1. scheelite-type KIO4: HSE06+D3 ΔHf -0.70 eV per atom [lab value: formation enthalpy = -467.2 kJ/mol (298 K)]
2. VOCl in Pmmn: PBE+D3 ΔHf -1.82 eV per atom [lab value: formation enthalpy = -609 kJ/mol (orthorhombic)]
3. monoclinic InSb2S4Cl in C2/m: r2SCAN0 ΔHf -0.59 eV per atom
4. orthorhombic samarium chromium oxide (SmCrO3) in Pnma: RPBE ΔHf -2.58 eV per atom
5. monoclinic KEuPSe4 in P2_1/m: PBE+D3 ΔHf -1.00 eV per atom
6. chalcopyrite AgInSe2 in I-42d: r2SCAN+D3 ΔHf -0.51 eV per atom [lab value: formation enthalpy = -241.8 kJ/mol, or -0.6265 eV/atom]
7. SnF4 in I4/mmm: r2SCAN+D4 ΔHf -2.65 eV per atom [lab value: formation enthalpy = -1188 kJ/mol (298.15 K)]
8. Sc3CrO6 in R-3: RPBE ΔHf -2.99 eV per atom
9. chalcopyrite ZnSnAs2: optB88-vdW ΔHf -0.19 eV per atom [lab value: formation enthalpy = -58.6 kJ/mol]
10. weissbergite (TlSbS2): r2SCAN+rVV10, corrected for spin-orbit coupling ΔHf -0.38 eV per atom
11. cubic HoPt2 intermetallic in Fd-3m: AM05 ΔHf -1.11 eV per atom
12. ScAlO3 perovskite in Pnma: SCAN ΔHf -3.62 eV per atom
13. Hg2SO4 in P2/c: PET-MAD (a learned potential that was trained on r2SCAN), at its own relaxed structure and not DFT's ΔHf -1.05 eV per atom [lab value: formation enthalpy = -743.1 kJ/mol (monoclinic, 298 K)]
14. orthorhombic SrHfO3 in Pnma: revPBE ΔHf -3.17 eV per atom [lab value: formation enthalpy = -426.26 kcal/mol (298 K)]
15. L21 Ru2HfSn: r2SCAN, corrected for spin-orbit coupling ΔHf -0.69 eV per atom
16. β-Ga2Se3 in Cc: revPBE+D3 ΔHf -0.57 eV per atom [lab value: Ga2Se3 (phase not stated): formation enthalpy = -406 kJ/mol (298 K, emf cell)]
17. tetragonal BaCuTeF in P4/nmm: vdW-DF-cx ΔHf -1.98 eV per atom
18. brunogeierite (Fe2GeO4): DFT-LDA ΔHf -1.42 eV per atom
19. orthorhombic cesium cadmium gold sulfide (CsCdAuS2) in Cmme: vdW-DF2 ΔHf -0.86 eV per atom
20. monoclinic CuHg(SeO3)2 in P2_1/c: rev-vdW-DF2 ΔHf -0.72 eV per atom
21. orthorhombic Ru2Si3: SCAN ΔHf -0.67 eV per atom
22. Heusler Ni2VSn: vdW-DF-cx ΔHf -0.14 eV per atom
23. Nb2AlC MAX phase in P63/mmc: rVV10 ΔHf -0.48 eV per atom
24. hexagonal Th7Rh3 intermetallic in P6_3mc: HSE06, corrected for spin-orbit coupling ΔHf -0.72 eV per atom [lab value: formation enthalpy = -757.3 kJ/mol (hexagonal, 298 K)]
25. orthorhombic calcium magnesium silicide (CaMgSi) in Pnma: LAK ΔHf -0.44 eV per atom
26. cubic ErPt3 intermetallic in Pm-3m: PBE+D3 ΔHf -1.06 eV per atom [lab value: formation enthalpy = -370 kJ/mol (give or take 0.019, by direct synthesis calorimetry)]
27. orthorhombic ZnGeN2 in Pna21: r2SCAN+D4 ΔHf -0.40 eV per atom
28. orthorhombic CaCl2 in Pnnm: BEEF-vdW, with its ensemble's spread ΔHf -2.61 eV per atom [lab value: formation enthalpy = -795.8 kJ/mol (hydrophilite, 298.15 K)]
29. tetragonal manganese oxide (Mn3O4) in I4_1/amd: SCAN ΔHf -2.08 eV per atom [lab value: formation enthalpy = -1387.8 kJ/mol (298 K)]
30. NaCl-type NaH: r2SCAN+rVV10 ΔHf -0.30 eV per atom [lab value: formation enthalpy = -13.49 kcal/mol, or -0.2925 eV/atom (NaCl type)]
31. Pt2B in P63/mmc: DFT (PBEsol) ΔHf -0.20 eV per atom
32. spinel CuRh2S4: r2SCAN+rVV10 ΔHf -0.58 eV per atom